Calculated properties

Compound & Symmetry & Theory & Result & experimental value \\
\hline
beta-palladium hydride & - & r2SCAN meta-GGA & absorption cross section per unit volume of a small sphere in water from 400 to 700 nm 30 μm²/μm³; absorption cross section per unit volume of a small sphere in water from 700 to 1350 nm 7.1 μm²/μm³ & - \\
AgNb$_{2}$O$_{6}$ & P2$_{1}$/c, #14 & r2SCAN meta-GGA & mean Ag Bader volume 14.8 Å³; mean Nb Bader volume 9.1 Å³; mean O Bader volume 13.1 Å³ & - \\
Ba$_{5}$Ga$_{6}$F$_{2}$ & P-3c1, #165 & r2SCAN meta-GGA & in-plane (ab) electron effective mass 2.4 m₀; m$_{e}$*[001] 0.74 m₀ & - \\
NaCd$_{2}$Zn$_{2}$As$_{3}$ & R-3m, #166 & r2SCAN shifted to the HSE06 gap & ordinary index n$_{o}$ at 589 nm (E ⊥ c) 4.38; refractive index at 589 nm for light polarized along c 4.22 & - \\
Y$_{4}$Ru$_{2}$Pd & R-3m, #166 & r2SCAN meta-GGA & (ρλ)_max (worst transport axis) 27.1 ×10⁻¹⁶ Ω m² & - \\
Na2NbSe3 & P-1 & r2SCAN shifted to the HSE06 gap & refractive index at 589 nm at 40° to the c axis 3.01; principal refractive index at 589 nm (30° from a) 3.18; principal refractive index at 589 nm (60° from a) 3.91 & - \\
Ir$_{5}$ZnAl$_{4}$ & P4/mmm, #123 & r2SCAN meta-GGA & real part of the dielectric constant at a wavelength of 633 nm 1.5; Im(ε) at 633 nm 15 & - \\
Y2Mg3Zn3 & R3m & r2SCAN meta-GGA & mean interband ε″ (800–2500 nm) 23 & - \\
C$_{3}$H$_{9}$Cl$_{4}$SSb & C2/c, #15 & r2SCAN+rVV10 & elastic constant C$_{11}$ 23.6 GPa; elastic constant C$_{12}$ 13.7 GPa; elastic constant C$_{13}$ 8.3 GPa; elastic constant C$_{22}$ 19.5 GPa; elastic constant C$_{23}$ 11.3 GPa; elastic constant C$_{33}$ 19.2 GPa & - \\
C15 LuCo$_{2}$ & - & r2SCAN meta-GGA & atomic volume 14.6 Å^3/atom & volume = 15.06 Å³/atom (diffraction) \\
zirconium tribromide & P6$_{3}$/mcm, #193 & r2SCAN+rVV10 & elastic constant C$_{11}$ 23.9 GPa; elastic constant C$_{12}$ 6.0 GPa; elastic constant C$_{13}$ 5.7 GPa; elastic constant C$_{33}$ 87.7 GPa; elastic constant C$_{44}$ 7.8 GPa & - \\
CsLiThTe$_{3}$ & Cmcm, #63 & r2SCAN+rVV10 & abs(C$_{Q}$) for Li 0.037 MHz; maximum lithium nuclear quadrupole resonance (NQR) frequency 0.020 MHz; electric field gradient (EFG) V$_{zz}$ at thorium nuclei -6.98 ×10²¹ V/m²; Th quadrupolar asymmetry parameter η$_{Q}$ 0.90; abs(C$_{Q}$) for Th 525 MHz; maximum thorium nuclear quadrupole resonance (NQR) frequency 141 MHz & - \\
Bi$_{11}$Co$_{2}$O$_{20}$ & P1, #1 & r2SCAN+U & mean Bi Bader volume 20.2 Å³; mean Co Bader volume 9.7 Å³; mean O Bader volume 14.4 Å³ & - \\
Gd$_{2}$RhGa$_{4}$Ge$_{2}$ & I4/mmm, #139 & r2SCAN meta-GGA & distance between the nearest rhodium and gallium atoms 2.51 Å; distance between the nearest gallium and germanium atoms 2.86 Å; distance between the nearest gadolinium and germanium atoms 2.98 Å & - \\
SrRhGeSi$_{2}$ & I4mm, #107 & r2SCAN meta-GGA & reflectance dip wavelength 460 nm; reflectance at the dip 42 % & - \\
CeMg$_{2}$Ni$_{9}$ & R-3m, #166 & r2SCAN meta-GGA & formation energy -0.24 eV per atom & - \\